Ti8Al2C3N3 (P3m1) / PBE / average volume per atom: 11.7 Å³/atom
simple cubic Si / r2SCAN / average volume per atom: 16.1 Å³/atom; vs lab value: Si (Fd-3m): volume 20.02 Å³/atom (diffraction)